Ge₃C (space group P4̄m2, no. 115) | PET-OMAD-S (machine-learned potential) | bulk modulus: 103 GPa
ScAlN₂ (space group P3m1, no. 156) | PBE | single-crystal elastic constant C33: 186.8 GPa | single-crystal elastic constant C44: 69.53 GPa | Hill-averaged Poisson ratio: 0.319 | longitudinal wave velocity of the polycrystalline aggregate: 8.569 km s⁻¹ | vt (polycrystal): 4.420 km s⁻¹ | Debye temperature from elastic constants: 633.6 K
BN (boron nitride) (space group P6̄m2, no. 187) | PBEsol on HSE06 bands+SOC | directionally averaged electron mobility at 300 K: 35.75 cm2/V·s | electron mobility in the ab plane at 300 K: 51.57 cm2/V·s | c-axis component of the electron mobility tensor at 300 K: 4.102 cm2/V·s | p-type carrier mobility at 300 K (orientational average): 90.87 cm2/V·s | basal-plane hole mobility at 300 K: 132.0 cm2/V·s | hole mobility parallel to c at T = 300 K: 8.625 cm2/V·s [measured: BN (cubic, F-43m): electron mobility = 200 cm²/(V s) (300 K), hole mobility = 500 cm²/(V s) (300 K, p-type, acceptor concentration 5e18 cm-3), hole mobility = 500 cm²/(V s) (5e+18 carriers per cm³, Hall mobility, p-type); BN (zincblende, F-43m): electron mobility = 200 cm²/(V s) (n-type, highest achieved, donor density 6e16 cm-3)]
c-boron phosphide, uniaxial ε_[001] = +2.4%, ε⊥ = 0 | r2SCAN | theoretical minimum vertical band gap: 3.483 eV [measured: BP (F-43m): smallest direct gap = 4.25 eV (film, photo- and electroreflectance)]